CoPdNi4 in P2/m by GGA-PBEsol → cell volume per atom 11.2 Å3/atom
CuGeAs2 in I-42d, No. 122 by r²SCAN → cell volume per atom 21.2 Å3/atom
AgCuGe4P6 in Cm, No. 8 by r²SCAN → cell volume per atom 20.0 Å3/atom
Al5GaSbAs5 in P3m1, No. 156, -3% biaxial strain in the (0001) plane by r²SCAN → cell volume per atom 22.8 Å3/atom
AgPbInS3 in Cm by r²SCAN → cell volume per atom 27.2 Å3/atom
CaRhNiGe2 (calcium rhodium nickel germanide) in I-4m2, No. 119 by HSE → cell volume per atom 17.0 Å3/atom
WRu5N3 in P3m1 by vdW-DF2 → cell volume per atom 12.6 Å3/atom
InBiO4 (indium bismuth oxide) in P2/c, No. 13 by PET-OMAD-S (machine-learned potential) → cell volume per atom 13.1 Å3/atom
In2CdSiO6 in R3, No. 146 by GGA-PBEsol → cell volume per atom 11.4 Å3/atom
Cr2Mn3Al in P4/mmm, -1.5% biaxial strain in the (001) plane by HSE → cell volume per atom 10.8 Å3/atom
aluminum nitride (AlN) in R3m, No. 160, +1.6% uniaxial strain along [0001] by PBEsol+D3(BJ) → cell volume per atom 10.5 Å3/atom; vs measured: unstrained AlN (P63mc): volume 10.43 Å³/atom (diffraction)
Rb4I3BrF4 in Amm2, No. 38 by PET-MAD-S 1.6 (machine-learned potential) → cell volume per atom 29.4 Å3/atom
Hf2CN4 in P-3m1, No. 164 by SCAN+rVV10 → cell volume per atom 12.0 Å3/atom
TaNb2Mo intermetallic in Immm, No. 71 by vdW-DF3-opt1 → cell volume per atom 17.0 Å3/atom
KSbSe2 in C2/c by GGA-PBEsol → cell volume per atom 32.0 Å3/atom; vs measured: KSbSe2 (P-1): volume 30.48 Å³/atom (diffraction)
Cu2HgPbS4 (copper mercury lead sulfide) in I-42m, No. 121 by mBEEF → cell volume per atom 22.4 Å3/atom
Ti6AuPd intermetallic in Pm-3, No. 200 by PET-OMAD-S (machine-learned potential) → cell volume per atom 15.8 Å3/atom
delta′-Ti2N in I41/amd by HSE → cell volume per atom 12.4 Å3/atom; vs measured: volume 12.58 Å³/atom (diffraction)
Ta3NbMo2 intermetallic in P4/mmm, No. 123 by vdW-DF-cx → cell volume per atom 16.8 Å3/atom
Nb3Cr in P4/mmm by r²SCAN → cell volume per atom 16.3 Å3/atom
Sc3Te2Se in P-3m1, No. 164 by vdW-DF3-opt2 → cell volume per atom 23.3 Å3/atom
Fr2ZnF5 (francium zinc fluoride) in P4/mmm, No. 123, +2% uniaxial strain along [110] by PET-MAD-S 1.6 (machine-learned potential) → cell volume per atom 20.7 Å3/atom
Cu4LiI5 (copper lithium iodide) in R-3m, No. 166 by r²SCAN → cell volume per atom 24.0 Å3/atom
NbAu4 intermetallic in C2/m, No. 12 by GGA-PBEsol → cell volume per atom 17.0 Å3/atom
CaCu3Si (calcium copper silicide) in I4mm, No. 107 by HISS → cell volume per atom 16.8 Å3/atom
Ga4InN2As3 in R3m, No. 160, at 1.5 GPa by GGA-PBEsol → cell volume per atom 18.5 Å3/atom
FrLuTe2 (francium lutetium telluride) in P6_3/mmc, No. 194 by r²SCAN → cell volume per atom 39.2 Å3/atom
SrCa2LaNi intermetallic in P4/mmm, No. 123 by GGA-PBEsol → cell volume per atom 34.7 Å3/atom
MnNi intermetallic in P-6m2, No. 187 by LAK (remark: not the ground state; doubtful) → cell volume per atom 10.8 Å3/atom; vs measured: MnNi (P4/mmm): volume 11.89 Å³/atom (diffraction)
magnesium hexafluorostannate (MgSnF6) in R-3, No. 148 by GGA-PBEsol → cell volume per atom 14.0 Å3/atom
Cs2SeI4 in I4/mmm, No. 139, -1.2% biaxial strain in the (001) plane by optB88-vdW → cell volume per atom 50.6 Å3/atom
SrCaPb2TeSe2S in Pm by r2SCAN-L → cell volume per atom 29.8 Å3/atom